Simulation summary

PBE predicts that SrCaHf2O6 (I-42m) (-3.6% biaxial strain in the (001) plane, other dimensions held) has a calculated direct gap Eg,dir of 4.298 eV.

PBE0@PBE predicts that Sn3S5Se (#156) (-2.25% (0001) biaxial strain) has a calculated direct gap Eg,dir of 2.644 eV.

LDA predicts that hafnium carbide (#156) has a calculated direct gap Eg,dir of 0.650 eV.

LDA predicts that TaAlPb2O6 (#123) has a calculated direct gap Eg,dir of 1.296 eV.

HSE06@PBE gives Al2HgS4 (#82) a calculated direct gap Eg,dir of 3.219 eV.

When unstrained CdLi2SiS4 (Pmn21) is measured, the band gap is 3.76 eV. PBE gives CdLi2SiS4 (#82) (-3% strain along the [001] axis, no transverse cell relaxation) a calculated direct gap Eg,dir of 3.418 eV.

In experiments on unstrained SnS (orthorhombic puckered-layer (Pmcn), Pnma), the smallest direct gap is 1.28 eV (300 K, polarized reflection/transmission). HSE06@PBE predicts that herzenbergite (tin monosulfide) (+2.4% (100) biaxial strain) has a calculated direct gap Eg,dir of 1.670 eV.

Experiment gives GaP (P63mc) a band gap of 2.19 eV (nanostructure, film, 10 K, photoluminescence excitation). LDA predicts that wurtzite gallium phosphide (+4.5% (11-20) biaxial strain) has a calculated direct gap Eg,dir of 0.700 eV.

HSE06@PBE predicts that Ta2SrBa3O9 (#164) (-3% (0001) biaxial strain) has a calculated direct gap Eg,dir of 5.226 eV.

As measured, Ag2O (Pn-3m) has a band gap of 1.2 eV. PBE predicts that cubic silver oxide (#224) (remark: doubtful: the gap is so narrow that the bands may be crossed or inverted) has a calculated direct gap Eg,dir of 0.045 eV.

In the lab, unstrained CsI (CsCl type, Pm-3m) shows a band gap of 6.1 eV (mostly low-temperature values). HSE06 gives cesium iodide (#221) (in the CsBr lattice) a calculated direct gap Eg,dir of 5.026 eV.

When PbCsBrCl2 (alloy, Pnma) is measured, the band gap is 2.88 eV. PBEsol gives PbCsBrCl2 perovskite (#123) a calculated direct gap Eg,dir of 1.426 eV.